Computed values

* GaGe in Cm, no. 8: r2SCAN meta-GGA cell volume per atom 21.0 Å^3/atom
* MgTaRu2 in Fm-3m, no. 225: rSCAN cell volume per atom 15.1 Å^3/atom
* Cd2HgZnTe4 in Amm2, no. 38: DFT-LDA cell volume per atom 32.0 Å^3/atom
* W3MoSe8 in P-6m2, no. 187: rVV10 cell volume per atom 21.4 Å^3/atom
* PbO2 in I4/m, no. 87, -3% uniaxial strain parallel to [110]: DFT (PBEsol) cell volume per atom 17.5 Å^3/atom; vs measured: unstrained PbO2 (P42/mnm): volume = 13.88 Å³/atom (diffraction)
* Au4Al in Cmmm, no. 65: HSE06 hybrid DFT cell volume per atom 18.2 Å^3/atom; vs measured: Au4Al (P213): volume = 16.59 Å³/atom (diffraction)
* FrBiF6 in R-3, no. 148: DFT (PBEsol) (remark: doubtful: two programs disagree under PBEsol) cell volume per atom 20.2 Å^3/atom
* KLiMgSe2 in I-4m2: r2SCAN meta-GGA cell volume per atom 25.0 Å^3/atom
* IrRh in P-6m2, no. 187: MACE-MPA-0 (machine-learned potential) cell volume per atom 14.2 Å^3/atom
* Cu4Si in I4/m, no. 87, +1.5% uniaxial strain parallel to [001]: PET-MAD-S 1.6 (machine-learned potential) cell volume per atom 11.6 Å^3/atom
* YNbO4 in P2/c, no. 13: r2SCAN meta-GGA cell volume per atom 12.2 Å^3/atom; vs measured: YNbO4 (C2/c): volume = 12.36 Å³/atom (diffraction)
* ZrHfSe2Te2 in P2/m, no. 10: DFT-LDA cell volume per atom 25.5 Å^3/atom